Calculated properties

At the PET-OMat-S (machine-learned potential) level, CdZnS2 (R3m) shows an atomic volume of 23 A^3/atom. At the PET-OMat-S (machine-learned potential) level, ordered Ga0.5Al0.5N (P3m1, no. 156) shows an atomic volume of 11 A^3/atom. At the MACE-MPA-0 (machine-learned potential) level, In3AlAs4 (Pmm2) shows an atomic volume of 28 A^3/atom. At the PBEsol level, CoGe (Pm-3m, no. 221) shows an atomic volume of 12 A^3/atom. According to LDA, CdZnAl2Ga2O8 (Imm2) has an atomic volume of 10 A^3/atom. At the PBE level, K2Ge2CS (P3m1, no. 156) shows an atomic volume of 22 A^3/atom. According to r²SCAN, Si2CSn (R3m, no. 160) has an atomic volume of 18 A^3/atom. According to PET-OMat-S (machine-learned potential), HfNiGe2 (Pmn21, no. 31) has an atomic volume of 16 A^3/atom. At the MACE-MPA-0+D3(BJ) (machine-learned potential) level, In3Ga3P2Sb4 (Cm, no. 8) shows an atomic volume of 28 A^3/atom. At the PET-OMAD-S (machine-learned potential) level, zinc blende Sn0.5Ge0.5 shows an atomic volume of 29 A^3/atom. According to PET-OMAD-S (machine-learned potential), InGaS3 (R3c, no. 161) has an atomic volume of 20 A^3/atom. At the PET-OMat-S (machine-learned potential) level, Pb2SnSeTe2 (Imm2, no. 44) shows an atomic volume of 33 A^3/atom. According to PBE, TiNbO4 (Cmmm, no. 65) has an atomic volume of 11 A^3/atom. According to r2SCAN+D3(BJ), WMoS2Se2 (Pm, no. 6) has an atomic volume of 19 A^3/atom. At the PET-MAD-S 1.6+D3(BJ) (machine-learned potential) level, In6P4SbAs (Cm, no. 8) shows an atomic volume of 27 A^3/atom. At the MACE-MPA-0 (machine-learned potential) level, Sc2Ga3AlN6 (Cm, no. 8) shows an atomic volume of 12 A^3/atom. At the r²SCAN level, NaCl shows an atomic volume of 22 A^3/atom. In experiments on it, the volume is 22.42 Å³/atom (295 K, diffraction). According to PBE, MgScGaO4 (R3m, no. 160) has an atomic volume of 12 A^3/atom. According to MACE-MPA-0 (machine-learned potential), Na4Mg2Se3S (Fmm2, no. 42) has an atomic volume of 28 A^3/atom. According to PBEsol, AlBNP (Cm, no. 8) has an atomic volume of 12 A^3/atom. According to r²SCAN, HfZr5C2N4 (Pm, no. 6) has an atomic volume of 12 A^3/atom. According to LDA, Ni2In3 (P-3m1, no. 164) has an atomic volume of 17 A^3/atom. Experiment gives Ni2In3 (P-3m1) a volume of 17.65 Å³/atom (diffraction). According to PBE, PbSnSTe (R3m) has an atomic volume of 30 A^3/atom. At the PET-OMAD-S (machine-learned potential) level, In3GaSb4 (P-43m) shows an atomic volume of 33 A^3/atom.